First-principles data

## NaF (space group Cmcm)
HSE06 hybrid DFT results
calculated smallest valence-to-conduction band separation at the same k-point: 8.18 eV
experiment: NaF (rock-salt, Fm-3m): band gap 12.0 eV (approximate)

## C₄H₈O₅S (space group Cm)
r2SCAN+D4 results
mean atomic volume: 10 Å³/atom

## MoBaO₂F (space group P4/mmm)
DFT (PBE) results
mean atomic volume: 14 Å³/atom

## CuNiGd₂Ge₂ (space group Pmc2₁)
r2SCAN meta-GGA results
magnetic moment per atom: 0.0 μB/atom

## NiAs-type SnPt (space group P6₃/mmc)
rev-vdW-DF2 results
ΔHf: -0.6 eV per atom
experiment: formation enthalpy -117 kJ/mol, or -0.607 eV per atom (give or take 0.022, at 298 K, by direct calorimetry)

## AlMgAgF₆ (space group Imma)
r2SCAN meta-GGA results
magnetic moment per atom: 0.0 μB/atom

## vacancy-ordered double perovskite PtRb₂Br₆
DFT (PBE) results
mean atomic volume: 35 Å³/atom

## VZrF₆ (space group Fm3̄m)
DFT (PBE) results
magnetic moment per atom: 0.0 μB/atom

## NaRbGeF₆ (space group F4̄3m)
DD-r2SCANH with spin-orbit coupling results
calculated band gap: 13.2 eV

## MnCuRbTe₂ (space group I4̄m2)
HSE06 hybrid DFT results
calculated band gap: 2.5 eV

## WTa₂GeC (space group Cmcm)
r2SCAN meta-GGA results
ΔHf: -0.3 eV per atom

## PdSrKSb (space group Ama2)
r2SCAN meta-GGA results
calculated band gap: 0.4 eV